CrNa3Cl6 [P-31c] by HSE06 => calculated widest DOS gap near the Fermi level EF 4.421 eV, calculated E_LUMO − E_HOMO 4.421 eV, highest spin moment of any atom 2.889 Bohr magnetons
Ga6P2As3Sb [Pmm2], neutral Ga vacancy (V_Ga) (site 3 of 4), 24-atom supercell by optB86b-vdW => calculated widest DOS gap near the Fermi level EF 0.261 eV, calculated E_LUMO − E_HOMO 0.000 eV
BaTeSe2 [C2/c] by HSE06 => calculated widest DOS gap near the Fermi level EF 0.915 eV, calculated E_LUMO − E_HOMO 0.915 eV
spinel zinc gallate [Fd-3m], Zn-site Be (Be_Zn), sublattice concentration 1/4 by HSE06 => calculated widest DOS gap near the Fermi level EF 4.678 eV, calculated E_LUMO − E_HOMO 4.678 eV
CaCo2P2 [P3221] by PBE0 => calculated widest DOS gap near the Fermi level EF 1.363 eV, calculated E_LUMO − E_HOMO 1.363 eV
scheelite scandium vanadate by MN15 => calculated widest DOS gap near the Fermi level EF 6.134 eV, calculated E_LUMO − E_HOMO 6.134 eV; vs experiment: ScVO4 (I41/amd): optical gap 3.49 eV (77 K, lowest band of the luminescence excitation spectrum)
In5AlP4As2 [Pm], Sn substituting for Al, 1 in 4 by HSE06 => calculated widest DOS gap near the Fermi level EF 1.073 eV, calculated E_LUMO − E_HOMO 0.000 eV
RhScLiSb [F-43m], neutral Rh on the Li site (Rh_Li), 64-atom supercell by HSE06 (remark: doubtful) => calculated widest DOS gap near the Fermi level EF 0.687 eV, calculated E_LUMO − E_HOMO 0.687 eV